Cd4ZnS5 (space group I-4) / HSE06 / magnetic moment per atom 0.0 Bohr magnetons per atom
ErAsSe (space group Pnma) / r2SCAN+rVV10 / crystallographic density Dx 8.30 g cm⁻³ / energy above the lowest-energy combination of other phases -62 meV/atom / total density of states (TDOS) at EF 0.01 per eV per atom
(115) Y2NiAlGe5 surface (space group #38), spin-paired calculation / r²SCAN / surface energy per unit area 1.2 J m-2
BaGe2P2 (space group #105) / r²SCAN / electronic part of the relative permittivity at the r²SCAN level 10.86
K2Mn3F8 (space group #12) / r2SCAN+U (remark: the magnetic order is undecided) / largest local moment 4.25 μB / magnetization 0.81 T / magnetic energy difference ΔE = E_other − EFM (lowest-energy other order) 0.0 meV per magnetic atom
LaAu2Al2 (space group #129) / r²SCAN / K0 103 GPa
Bi4GeS7 (space group P-3m1) / r2SCAN, over all directions / average electron effective mass 0.28 m₀
KTi2As2O (space group #123), spin-paired calculation / r²SCAN / crystallographic density Dx 4.15 g cm⁻³ / atomization energy per atom 4.67 eV atom⁻¹ / total density of states (TDOS) at EF 0.735 per eV per atom
wurtz-kesterite Li2ZnSnS4 / HSE06 / magnetic moment per atom 0.0 Bohr magnetons per atom
Sr3Ag4Ge4 (space group #71) / r²SCAN / atomic volume 24 A^3/atom
(20-1) Ni5Ge3 surface (space group #15), spin-paired calculation / r²SCAN / work function Φ 4.8 eV
hexagonal GdInO3, Cl interstitial / r²SCAN (remark: with the framework broken) / binding energy of an extra chlorine atom to the host lattice -3.16 eV
GaAlSb2 (space group #115) / HSE06 / atomic volume 29 A^3/atom
Ta18Al6C12O (space group #189), spin-paired calculation / r²SCAN / atomic volume 13 A^3/atom
In2AlP3 (space group #9) / HSE06 / calculated minimum direct band gap 2.25 eV
Li2Mg7 (space group Immm), no spin / r2SCAN+rVV10 / formation energy 0.0 eV atom⁻¹
1T-HfS2 (space group P-3m1) / G₀W₀@r2SCAN / calculated G₀W₀ quasiparticle band gap 2.13 eV; vs observed: band gap = 1.99 eV (1T, CdI2-type, 300 K, optical absorption)
(310) MgZr2Ga2 surface (space group #127) / r²SCAN / work function Φ 3.9 eV
cubic ZrN, Ga as a dilute alloying solute / r²SCAN / solution enthalpy ΔH_sol of gallium 1.76 eV / ΔH_sol(Ga) at saturation 1.92 eV / ΔV per Ga atom -3.1 Å³
(210) CaMgPd surface (space group #62), slab: large / RPBE / RPBE ΔE_ads(*O) -1.56 eV
Na2NiSiO4 (space group #7) / r2SCAN+U / atomic volume 13 A^3/atom
(011) Li2PdO2 surface (space group #71) / r²SCAN / surface energy per unit area 0.7 J m-2
ScHf4NbSi4 (space group #6) / r²SCAN / formation energy -0.8 eV atom⁻¹
(010) Pb2CdO2Br2 surface (space group #12) / r²SCAN (remark: on (010), N next to Cd, H to O) / energy barrier for NH3 dissociation from the molecularly adsorbed state (r²SCAN) 0.73 eV / DFT-r2SCAN transition-state energy for bond cleavage in NH3 0 eV / r2SCAN dissociative adsorption energy of NH3 (adjacent fragments) -0.04 eV